Calculated properties

- AgMgSr [P4/nmm, no. 129], on the lattice of SrMgZn: rev-vdW-DF2 calculated band gap 0.0 eV
- Al3GaGd [Fmm2, no. 42]: HISS calculated band gap 0.0 eV
- titanium monofluoride [R-3m, no. 166], at 6 GPa: rVV10 calculated band gap 0.0 eV
- AsOCl [P4/nmm]: RS-DDH calculated band gap 2.7 eV
- Ga3Al2AsBi4 [Imm2, no. 44], on the lattice of Ga3Al2AsSb4: r2SCAN calculated band gap 0.0 eV
- AgCuHgGeSe4 [I-4], +0.5% biaxial strain in the (100) plane: PBEsol calculated band gap 0.0 eV
- ZrBaAsPO8 [Cm, no. 8], -0.8% biaxial strain in the (001) plane: LDA calculated band gap 4.1 eV
- LiSr2NaCl6 [R3, no. 146]: DD-r2SCANH calculated band gap 8.8 eV
- Mo2SSe2Te [Pm, no. 6], +1% biaxial strain in the (001) plane: HSE06+D3 calculated band gap 1.3 eV
- PtPb [P63/mmc]: HSE06 calculated band gap 0.0 eV
- barium trisulfide [Aea2, no. 41], -2.4% uniaxial strain along [010]: HSE06 calculated band gap 2.2 eV [experimental value: BaS3 (P-421m): band gap 2.6 eV (film, 295 K, optical transmission)]
- BiAuS2 [R-3m, no. 166]: HSE06 calculated band gap 1.3 eV
- B2PAs [I-42d], -0.8% biaxial strain in the (100) plane: HSE06 calculated band gap 1.8 eV
- phosphorus triiodide [P-1, no. 2]: GW (G₀W₀@PBE) calculated band gap 3.2 eV
- SiGeC2 [Ama2]: HISS calculated band gap 0.0 eV
- GaAl5P5As [Cm], +2% biaxial strain in the (001) plane, other dimensions held: HSE06 calculated band gap 2.2 eV
- orthorhombic beryllium silicon nitride, at 5 GPa: DD-PBE0 calculated band gap 7.1 eV
- TaCa2NaO5 [Immm, no. 71]: vdW-DF3-opt2 calculated band gap 3.1 eV
- AgZr2Al [P4/mmm], on the lattice of MgZr2Al: HSE12s calculated band gap 0.0 eV
- Al3Ag4 [Immm, no. 71], +2% biaxial strain in the (001) plane, other dimensions held: HISS calculated band gap 0.0 eV
- 3R-tungsten disulfide: DD-RSH-CAM calculated band gap 1.6 eV [experimental value: optical gap 2.07 eV (3R)]
- AlPd2Hf [I4/mmm, no. 139]: TASK calculated band gap 0.0 eV [experimental value: AlPd2Hf (L2_1, Fm-3m): band gap 0 eV (a metal, no gap)]
- SrPtGe2 [R-3m]: HISS+SOC calculated band gap 0.0 eV
- A15 IrMo3, at 7.5 GPa: SCAN calculated band gap 0.0 eV [experimental value: IrMo3 (Pm-3n) at ambient pressure: band gap 0 eV (a metal, no gap)]